| compound | space group | case | method | remark | result | measured |
|---|---|---|---|---|---|---|
| MnAl | No. 123 | +1.2% biaxial strain in the (001) plane | r2SCAN | not the ground state | net spin moment 0.00 μB per atom | - |
| orthorhombic PbCsBr₃ | - | - | r2SCAN | - | average volume per atom 38.5 Å³/atom | volume 39.83 Å³/atom (diffraction) |
| Be2Hf | P6/mmm | - | LAK | - | average volume per atom 13.3 Å³/atom | - |
| ReLi₂O₃ | No. 167 | - | PBEsol | not the ground state | electronic DOS in a window of about ±0.4 eV centered on the Fermi energy 0.465 states/eV per atom; spin polarisation of the electronic states near the Fermi level -0.06 % | - |
| GaFeRuCr | No. 216 | - | TM | - | reflectivity at 589 nm 66.07 %; 589 nm refractive index 5.266; optical extinction coefficient at a wavelength of 589 nm 4.777; 193 nm refractive index 1.014; optical extinction coefficient at a wavelength of 193 nm 2.050 | - |
| Ti₃Cr₂O₈ | No. 12 | - | r2SCAN | - | formation energy -2.87 eV per atom | - |
| SnW₂S₅Te | No. 8 | - | HSE06+D3 | - | calculated minimum direct band gap 1.214 eV | - |
| GaZnBa₂ | No. 44 | - | PBEsol | - | average volume per atom 29.8 Å³/atom | - |
| Y₂SiSe | No. 166 | - | HSE06 | without LO-TO splitting | highest-frequency Γ mode without LO–TO splitting 310 cm⁻¹ | - |
| CuH | No. 186 | -1.2% biaxial strain in the (0001) plane | TPSS | - | electron band mass 0.47 m_e | - |
| Ba₄SbAsBr₂ | No. 119 | - | PET-OMat-S (machine-learned potential) | - | elastic modulus C44 9.48 GPa; ν_VRH 0.238; polycrystalline P-wave velocity 2.960 km/s; transverse sound velocity vt of the polycrystalline aggregate 1.735 km/s; Debye temperature derived from elastic moduli 165.4 K | - |
| MoO₃-II | No. 11 | -1.5% biaxial strain in the (001) plane | r2SCAN+rVV10 | - | strong optical absorption onset E_onset at 10 μm⁻¹ 3.348 eV; reflectivity at 589 nm 20.83 %; 589 nm refractive index 2.679; optical extinction coefficient at a wavelength of 589 nm 0.000; 193 nm refractive index 1.655; optical extinction coefficient at a wavelength of 193 nm 1.374 | unstrained MoO3 (Pnma): refractive index 2.3 |
| Ag | No. 229 | at 2 GPa | HSE06 | - | calculated VBM–CBM gap 0.00 eV | Ag (phase not stated) at ambient pressure: band gap 0 eV (a metal, no gap) |
| C₇H₃ClN₂O₂ | No. 2 | - | r2SCAN+D3(BJ) | - | average volume per atom 12.2 Å³/atom | volume 12.91 Å³/atom (294 K, diffraction) |
| beta-As2Te3 | R-3m | +1.5% biaxial strain in the (0001) plane | PET-OMat-S+D3(BJ) (machine-learned potential) | - | average volume per atom 27.4 Å³/atom | unstrained As2Te3 (C2/m): volume 28.47 Å³/atom (diffraction) |
| Cu₂AgBa | No. 166 | - | vdW-DF-C09 | - | average volume per atom 22.7 Å³/atom | - |